DFT results

At the r²SCAN+D3(BJ) level, In2GaSe2S (#156) shows a lattice constant a of 3.878 Å and a lattice constant c of 24.65 Å.
At the GGA-PBEsol level, Ni_Fe in Fe3Se4 (#148) (1 out of 12) shows a lattice constant a of 9.050 Å, a lattice constant c of 10.18 Å, a mean distance from the doped site to its 9 nearest neighbours of 2.516 Å and a change in volume per atom of 0.740 %.
According to r²SCAN+D3(BJ), W2MoS6 (#8) has a lattice constant a of 5.495 Å, a lattice constant b of 9.517 Å, a lattice constant c of 6.431 Å, a density of 6.758 g/cm³, a mean distance to the nearest neighbour of 2.402 Å and a β of the conventional cell of 106.6 °.
According to GGA-PBEsol, Hf_Pd in PdTe2 (#164) (1 out of 9) has a lattice constant a of 4.007 Å, a lattice constant c of 5.273 Å, a mean distance from the doped site to its 6 nearest neighbours of 2.803 Å and a change in volume per atom of 2.759 %.
According to r²SCAN, Bi_Te (next to 1 Au and 2 Sb) in BaAuSbTe3 (#11) (1 out of 12) has a lattice constant a of 9.314 Å and a lattice constant b of 4.482 Å.
According to r²SCAN, Ga_Zn in ScCo2ZnGe2 (#164) (1 out of 6) has a lattice constant a of 3.970 Å, a lattice constant c of 6.295 Å, a mean distance from the doped site to its 14 nearest neighbours of 2.683 Å and a change in volume per atom of 0.216 %.
At the r²SCAN level, Y_Nb (site 3 of 3) in Nb5Si3 (#69) (1 out of 20) shows a lattice constant a of 9.366 Å, a lattice constant b of 9.355 Å, a lattice constant c of 11.98 Å, a mean distance from the doped site to its 11 nearest neighbours of 2.967 Å and a change in volume per atom of 1.909 %.
According to r²SCAN, Pb_Bi in Au2SnBi (#187) (1 out of 8) has a lattice constant a of 4.481 Å, a lattice constant c of 5.636 Å, a mean distance from the doped site to its 6 nearest neighbours of 2.960 Å and a change in volume per atom of -0.075 %.
According to r²SCAN, Si_Ga (site 1 of 2) in MnGa2S2Se2 (#5) (1 out of 10) has a lattice constant a of 7.805 Å, a lattice constant b of 10.50 Å, a lattice constant c of 5.512 Å, a mean distance from the doped site to its 4 nearest neighbours of 2.283 Å and a change in volume per atom of -0.628 %.
According to r²SCAN, Nb3Cr3C (#227) has a lattice constant a of 11.50 Å.
At the r²SCAN level, Nb substituting for Ti in K2TiFeO6 (P4mm) (1 in 4) shows a lattice constant a of 3.625 Å, a lattice constant c of 10.53 Å, a mean distance from the doped site to its 5 nearest neighbours of 1.912 Å and a change in volume per atom of 0.262 %.
At the GGA-PBEsol level, KLaS2 (#166) shows a lattice constant a of 4.242 Å, a lattice constant c of 21.70 Å, a density of 3.567 g/cm³, a mean distance to the nearest neighbour of 2.966 Å and a mean distance from La to its 6 nearest neighbours of 2.879 Å. Experimentally, KLaS2 (R-3m) has a = 4.265, c = 21.929 Å (300 K, diffraction).
At the r²SCAN level, As substituting for S in In2S3 (R-3c) (1 in 18) shows a lattice constant a of 6.638 Å, a lattice constant c of 17.77 Å, a mean distance from the doped site to its 4 nearest neighbours of 2.728 Å and a change in volume per atom of 1.169 %.
According to GGA-PBEsol, a (110) film of Au2Al (about 10 Å thick) has a lattice constant a of 6.880 Å, a lattice constant b of 8.955 Å, a mean distance to the nearest neighbour of 2.555 Å and a height between the outermost atoms of 8.878 Å.
According to r²SCAN, Zr3Co4Ge4 (#12) has a lattice constant a of 7.618 Å, a lattice constant b of 12.89 Å and a lattice constant c of 3.829 Å.
At the GGA-PBEsol level, Ag_Cd in MgCd2O3 (#36) (1 out of 12) shows a lattice constant a of 10.54 Å, a lattice constant b of 6.141 Å, a lattice constant c of 5.340 Å, a mean distance from the doped site to its 4 nearest neighbours of 2.235 Å and a change in volume per atom of -0.770 %.
At the r²SCAN level, TiTaAl4 (Cmcm) shows a lattice constant a of 3.907 Å, a lattice constant b of 12.17 Å and a lattice constant c of 7.970 Å.
At the r²SCAN level, Cr substituting for Al in AlSb (F-43m) (1 in 16) shows a lattice constant a of 6.179 Å, a mean distance from the doped site to its 4 nearest neighbours of 2.685 Å and a change in volume per atom of 0.120 %.
According to r²SCAN, BaIr2Ga9 (#191) has a lattice constant a of 8.130 Å and a lattice constant c of 4.027 Å.
According to r²SCAN, Zn3Se2Te (P3m1) has a lattice constant a of 4.118 Å and a lattice constant c of 10.06 Å.
According to GGA-PBEsol, Sn_Fe in FeAsO4 (#31) (1 out of 4) (remark: not the ground state) has a lattice constant a of 5.875 Å, a lattice constant b of 4.935 Å, a lattice constant c of 4.750 Å, a mean distance from the doped site to its 6 nearest neighbours of 2.090 Å and a change in volume per atom of 2.525 %.
At the rev-vdW-DF2 level, Ac2GeI2 (#166) shows a lattice constant a of 4.634 Å and a lattice constant c of 32.90 Å.
According to r²SCAN, cubic K3Bi has a lattice constant a of 8.604 Å. Experiment gives K3Bi (Fm-3m) a = 8.805 Å (powder X-ray diffraction).
According to r²SCAN, Ti substituting for Sc (next to 2 Cu and 10 Si) in Sc2CuSi3 (Fmmm) (1 in 12) has a lattice constant a of 7.396 Å, a lattice constant b of 7.791 Å, a lattice constant c of 13.53 Å, a mean distance from the doped site to its 12 nearest neighbours of 2.895 Å and a change in volume per atom of -1.145 %.
At the GGA-PBEsol level, a (001) surface slab of WCr (~12 Å thick) shows a lattice constant a of 3.005 Å, a mean distance to the nearest neighbour of 2.528 Å and a height between the outermost atoms of 10.06 Å.
At the r²SCAN level, Ag2GaGeTe4 (I-4) shows a lattice constant a of 6.404 Å and a lattice constant c of 12.43 Å.
According to r²SCAN, Cr4SbSe8 (#166) has a lattice constant a of 7.279 Å and a lattice constant c of 19.75 Å.
At the r²SCAN level, Sn_Si (site 1 of 2) in Zr2Si (#157) (1 out of 9) shows a lattice constant a of 7.417 Å, a lattice constant c of 3.821 Å, a mean distance from the doped site to its 9 nearest neighbours of 2.880 Å and a change in volume per atom of 1.995 %.
At the GGA-PBEsol level, Pd_Pt in Fe4Co2PtNi (#123) (1 out of 4) shows a lattice constant a of 5.142 Å, a lattice constant c of 3.480 Å, a mean distance from the doped site to its 12 nearest neighbours of 2.562 Å and a change in volume per atom of -0.059 %.
At the r²SCAN level, Zn_In (site 3 of 3) in In2GaN3 (#115) (1 out of 16) shows a lattice constant a of 3.381 Å, a lattice constant c of 14.62 Å, a mean distance from the doped site to its 4 nearest neighbours of 2.042 Å and a change in volume per atom of -1.071 %.
According to r²SCAN, Cl_O (site 1 of 3) in CaHfGeO5 (#15) (1 out of 20) has a lattice constant a of 6.729 Å, a lattice constant b of 9.225 Å, a lattice constant c of 7.906 Å, a mean distance from the doped site to its 3 nearest neighbours of 2.608 Å and a change in volume per atom of 5.153 %.
At the r²SCAN level, Cd3Hg2S3Se2 (C2) shows a lattice constant a of 13.40 Å, a lattice constant b of 5.999 Å and a lattice constant c of 9.480 Å.